wurtzite HgS (P63mc), started as wurtzite by Stillinger-Weber (force field) => volume per atom 25.1 Å³/atom [measured: HgS (F-43m): volume = 25.05 Å³/atom (diffraction)]
B2NAs (R3m) by GFN1-xTB (tight binding) => volume per atom 9.7 Å³/atom
SrMgS2 (P4/mmm) by r²SCAN+rVV10 => volume per atom 23.1 Å³/atom
Ti3PdSi4 (Pm) by DFT (PBEsol) => volume per atom 14.6 Å³/atom
K2CaH2Br2 (P4/mmm) by MACE-MPA-0+D3(BJ) (machine-learned potential) => volume per atom 27.4 Å³/atom
ZrSnSe4 (P-3m1), +2.4% biaxial strain in the (0001) plane by MACE-MPA-0+D3(BJ) (machine-learned potential) => volume per atom 26.2 Å³/atom
ordered AlP0.75As0.25 (Amm2) by DFT (PBEsol) => volume per atom 21.0 Å³/atom
Ba2Hf2Se3Te3 (P-6m2) by SevenNet-l3i5 (machine-learned potential) => volume per atom 32.4 Å³/atom
NaCaHfNbO6 (F-43m) by MACE-MPA-0 (machine-learned potential) => volume per atom 13.4 Å³/atom
LiInSn2O6 (Pmm2), -1% biaxial strain in the (001) plane by MACE-MPA-0+D3(BJ) (machine-learned potential) => volume per atom 13.8 Å³/atom
HfTiNb2Si4 (Pm) by PET-OMAD-S (machine-learned potential) => volume per atom 15.3 Å³/atom
In3Se2S (Cm), +1.5% biaxial strain in the (001) plane by SevenNet-0+D3(BJ) (machine-learned potential) => volume per atom 29.1 Å³/atom
MnNi3 (Pm-3m) by DFT-LDA => volume per atom 10.3 Å³/atom [measured: volume = 11.60 Å³/atom (diffraction)]
ordered Ge0.25Si0.75O2 (Immm), biaxial ε∥ = -0.75%, (001) plane by rigid-ion Morse (force field) => volume per atom 8.5 Å³/atom
Al2GaP3 (Imm2) by r2SCAN meta-GGA => volume per atom 20.4 Å³/atom
BN (P-6m2) by GFN1-xTB (tight binding) => volume per atom 9.3 Å³/atom [measured: BN (F-43m): volume = 5.91 Å³/atom (diffraction)]
rock-salt SnS (Fm-3m) by PET-OMAD-S (machine-learned potential) => volume per atom 23.6 Å³/atom [measured: volume = 24.39 Å³/atom (diffraction)]
HgCu3S4 (Pm), P = 4.5 GPa by PET-MAD-S 1.6 (machine-learned potential) => volume per atom 18.1 Å³/atom
HCrO2 (Cmcm) by r2SCAN meta-GGA => volume per atom 8.4 Å³/atom [measured: HCrO2 (Pmn21): volume = 7.82 Å³/atom (diffraction)]
C16 Zr2Ni, biaxial ε∥ = +1%, (001) plane by PET-OMAD-S (machine-learned potential) => volume per atom 17.8 Å³/atom [measured: unstrained Zr2Ni (I4/mcm): volume = 18.47 Å³/atom (diffraction)]
CoNi2Si6 (Immm) by DFT-LDA => volume per atom 12.5 Å³/atom
OsRuB4 (Pmm2), +1% biaxial strain in the (001) plane by MACE-MPA-0 (machine-learned potential) => volume per atom 9.1 Å³/atom
CaAl2Si2-type BaMg2As2 by DFT (PBE) => volume per atom 27.5 Å³/atom
PdNi5Al6 (C2/m), biaxial ε∥ = +1.5%, (010) plane by SevenNet-l3i5 (machine-learned potential) => volume per atom 12.6 Å³/atom
W3Re (Immm), uniaxial strain ∥ [001]: +3% by DFT (PBEsol) => volume per atom 15.7 Å³/atom
HfZrO4 (P-4m2) by LDA+U => volume per atom 10.7 Å³/atom
Na2CO3 (C2/m), +1% biaxial strain in the (010) plane by PET-MAD-S 1.6 (machine-learned potential) => volume per atom 11.4 Å³/atom [measured: unstrained Na2CO3 (C2/m): volume = 11.56 Å³/atom (295 K, diffraction)]
ZnSiN2 (P3m1), biaxial ε∥ = -0.75%, (0001) plane by LAK => volume per atom 10.6 Å³/atom
InYAl2N4 (P-42m) by PW91 => volume per atom 13.6 Å³/atom
Ti3SiGe4 (P-43m) by DFT (PBE) => volume per atom 24.6 Å³/atom
Zn6S5Se (P-4m2), uniaxial strain ∥ [110]: +3% by Stillinger-Weber (force field) => volume per atom 20.5 Å³/atom
NbMoSe4 (Cm), -1.5% uniaxial strain along [100] by rev-vdW-DF2 => volume per atom 20.6 Å³/atom